Computed values

DFT (LDA) gives HgInGa4S8 (space group P-42m) (on the lattice of HgInGa4Se8) a density of states within about 0.4 eV of the Fermi energy of 0.244 states/eV per atom. DFT-r2SCAN gives Hf4ZnGaN2 (space group P-6m2, No. 187) (uniaxial strain ∥ [11-20]: +3%, transverse dimensions constant) a mean nearest-neighbour distance of 2.391 angstrom, a min. N–1NN distance of 2.216 angstrom and a longest N bond length in the first coordination shell of 2.269 angstrom. DFT-HSE06 gives VAg2 (space group Immm) (remark: not the ground state; doubtful) a ΔHf of 0.5 eV per atom. MS2 predicts that Cd2BiSbO6 (space group R-3, No. 148) has an absorption edge at α = 10 μm⁻¹ of 2.841 eV, a R(589 nm) of 19.00 %, a RI at 589 nm of 2.546, a k (589 nm) of 0.000, a RI at 193 nm of 1.955 and a k (193 nm) of 1.249. r2SCAN+D3(BJ)-ATM predicts that PdAu6Ga (space group I4/mmm, No. 139) has a ΔHf of -0.1 eV per atom. DFT-PBEsol gives In6Al2Sb3As5 (space group R3m, No. 160) (P = 4 GPa) an average volume per atom of 27 Å3/atom. revTPSS gives Cd4AsSe2I (space group Aem2, No. 39) (remark: doubtful: it includes the strain energy of another functional's geometry) a ΔE relative to the I-42m configuration of 2.307 meV/atom. DFT-r2SCAN gives LaBiS (space group P4/nmm) an average volume per atom of 28 Å3/atom. DD-PBE0 predicts that Ca3GeO5 (space group I4/mcm) has a computed VBM–CBM gap of 5.2 eV. PBEsol+DMFT gives BaZrPd2Sb2 (space group P-3m1, No. 164) a largest persistent d-electron local moment in the paramagnet of 0.000 Bohr magnetons, a largest instantaneous d-shell moment m_inst of 0.691 Bohr magnetons and a quasiparticle mass enhancement of 1.007. WC gives Ba2CaTaS6 (space group C2/m, No. 12) a computed VBM–CBM gap of 0.0 eV. MACE-MPA-0 (machine-learned potential) gives Ti2In (space group Cmcm, No. 63) a bulk modulus B0 of 102 GPa. r2SCAN+D3(BJ) gives W2MoSe6 (space group P-6m2, No. 187) (P = 1.5 GPa) an electron effective mass m* of 0.55 m₀. DFT-HSE06 gives SrSb4 (space group P21/c, No. 14) a computed VBM–CBM gap of 0.8 eV. DFT-PBEsol gives Sc3BiSeO5 (space group P21/m, No. 11) an average volume per atom of 14 Å3/atom. DFT-r2SCAN predicts that In5Ga3As8 (space group C2/m) has a computed VBM–CBM gap of 0.0 eV. DFT-PBEsol gives Mo2Ru7Co3 (space group Pm, No. 6) a total magnetic moment per atom of 0.0 μB/atom. DFT-r2SCAN predicts that ZrFe2B4 (space group Immm, No. 71) (at the lattice parameters of TaFe2B4) has a total magnetic moment per atom of 0.4 μB/atom. DFT-PBEsol predicts that Ti4CoNi8Al3 (space group P4/mmm, No. 123) (P = 8 GPa) has a density of states within about 0.4 eV of the Fermi energy of 0.982 states/eV per atom, a degree of spin polarisation around EF of -15.84 % and a largest atomic spin magnetic moment of 1.699 Bohr magnetons. DFT-r2SCAN gives Mo2WPt6Cu3 (space group Cmmm, No. 65) (-2% isotropic strain within the (001) plane) a longest W bond length in the first coordination shell of 2.742 angstrom and a (001) out-of-plane strain of 2.298 %. DFT-PBEsol predicts that CrFe4Rh (space group F-43m) (+2.25% biaxial strain in the (001) plane, other dimensions held) (remark: doubtful) has a mean nearest-neighbour distance of 2.452 angstrom, a min. Cr–1NN distance of 2.708 angstrom and a longest Cr bond length in the first coordination shell of 2.861 angstrom. DFT-r2SCAN gives Mn5Ge (space group R32, No. 155) (remark: not the ground state; doubtful; without LO-TO splitting) an ω_max(Γ) of 271 cm^-1. DFT-HSE06 gives chalcopyrite CuAlS2 (-1% isotropic strain within the (001) plane) an average volume per atom of 18 Å3/atom. In experiments on unstrained CuAlS2 (I-42d), the volume is 18.57 Å³/atom (diffraction). DFT-r2SCAN gives In3Ga3NP4As (space group P1, No. 1) (+0.75% isotropic strain within the (010) plane) a strain-induced change in total energy of 1.178 meV/atom and a ⟨σ∥⟩ (tension positive) of 1.168 GPa. DFT-PBEsol predicts that Nb2MoAu2 (space group I4/mmm) has an elastic modulus C33 of 301.3 GPa, an elastic modulus C44 of 71.50 GPa, a Hill-averaged Poisson ratio of 0.346, a longitudinal wave speed cL in a polycrystal of 4.828 km/s, a transverse sound velocity vt of the polycrystalline aggregate of 2.342 km/s and a Debye temperature from elastic wave velocities of 306.2 K. r2SCAN+rVV10 predicts that SnO (space group Pca21) (-1.5% uniaxial strain along [100]) has an average volume per atom of 19 Å3/atom. Measurements on unstrained SnO (P4/nmm) find a volume of 17.46 Å³/atom (diffraction). DFT-PBEsol gives K2TaAlO6 (space group P4/mmm) (P4/mmm order with 33% unlike pairs) (remark: doubtful) a density of states within about 0.4 eV of the Fermi energy of 0.626 states/eV per atom. DFT-r2SCAN predicts that K2NaGeOF5 (space group I4mm, No. 107) has an electron effective mass m* of 0.59 m₀. DFT-r2SCAN predicts that Ag2Te2O7 (space group Imma, No. 74) (+0.75% isotropic strain within the (001) plane) has an average volume per atom of 13 Å3/atom. optB88-vdW predicts that C8H32B6CrO2 (space group P21/c, No. 14) (P = 1.5 GPa) (remark: not the ground state; doubtful: the cells may be in different spin or electronic states, so their differences needn't come from the stated change) has a total magnetic moment per atom of 0.1 μB/atom. DFT (LDA) predicts that Cd4MnPd5 (space group P4/mmm, No. 123) (spin-paired calculation) has an average volume per atom of 15 Å3/atom. DFT-r2SCAN predicts that dhcp Al (+0.75% isotropic strain within the (0001) plane) (remark: without LO-TO splitting) has an ω_max(Γ) of 343 cm^-1.